First-principles data

Q: What does HSE06 give for Rb2ScAgBr6 (Fm-3m) (+4.5% biaxial strain in the (111) plane, other dimensions held)?
A: The calculated band gap is 4.05 eV.

Task: estimate the r2SCAN result for hexagonal InTe (indium monotelluride) (P6_3/mmc, #194) (remark: doubtful).
Answer: mean Fermi velocity 7.451 10⁵ m/s

Task: estimate the PBE result for tetragonal GaAlBi2 (P-4m2, #115) (uniaxial strain ε = +1% along [001]).
Answer: mean transverse strain -0.334 %

Q: What does HSE06@PBE give for ilmenite-type LN (4 GPa)?
A: The calculated band gap is 5.83 eV.
In experiments on LiNbO3 (trigonal, R3c) at ambient pressure, the band gap is 4.0 eV.

Task: estimate the PBE result for rhombohedral LuFeCrO4 (R3m, #160).
Answer: lattice constant a 3.439 Å, lattice constant c 25.18 Å, density 6.700 g/cm³, mean distance to the nearest neighbour 2.016 Å, shortest distance from O to its first shell of neighbours 1.967 Å and longest distance from O to its first shell of neighbours 2.047 Å

Task: estimate the MACE-MPA-0 (machine-learned potential) result for tetragonal Hf2SnSiO8 (I-4m2, #119) (biaxially strained by -1% in the (001) plane).
Answer: energy relative to the unstrained cell 2.596 meV/atom and mean in-plane stress, positive in tension -3.452 GPa

Task: estimate the PBE result for 3C-gallium(III) phosphide.
Answer: density 4.015 g/cm³, mean distance to the nearest neighbour 2.383 Å, lattice constant a 5.502 Å and mean distance from the Ga site to its 4 nearest neighbours 2.383 Å
In experiments on it, the density is 4.14 g/cm³ (zincblende, 300 K) and a = 5.45 Å (300 K).

Q: What does revPBE give for rhombohedral Ti2NbTa2C5 (R3m, #160)?
A: The density of states within about 0.2 eV of the Fermi level is 0.307 states/eV per atom.

Task: estimate the PBE0@PBE result for orthorhombic tridymite (silicon dioxide) (C222_1, #20) ([100] axis strained by +1%, remaining dimensions unchanged).
Answer: calculated band gap 8.09 eV
When unstrained SiO2 (quartz, P3121) is measured, the band gap is 9.0 eV (approximate).

Q: What does PBEsol give for tetragonal Hf3ZrC2N2 (I4/mmm, #139) (biaxially strained by -2.25% in the (001) plane)?
A: The density of states within about 0.2 eV of the Fermi level is 0.214 states/eV per atom, the energy relative to the unstrained cell is 26.98 meV/atom and the mean in-plane stress, positive in tension is -16.91 GPa.

Task: estimate the PBEsol result for zinc-blende InP (F-43m) (-2.25% uniaxial strain along [110], other dimensions held).
Answer: mean distance to the nearest neighbour 2.522 Å, shortest distance from P to its first shell of neighbours 2.522 Å and longest distance from P to its first shell of neighbours 2.532 Å

Q: What does HSE06@PBE give for calcite-type indium orthoborate?
A: The calculated band gap is 4.62 eV.
Experiment gives InBO3 (R-3c) a band gap of 5.4 eV (powder).